We ran DFT (r2SCAN) on LaSbF₈ (#11) and found that its volume per atom is 15.3 A^3/atom.
We ran r2SCAN+U on GdCu3Fe4O12 (Im-3) and found that its volume per atom is 10.0 A^3/atom. Measurements on it find a volume of 9.85 Å³/atom (300 K, diffraction).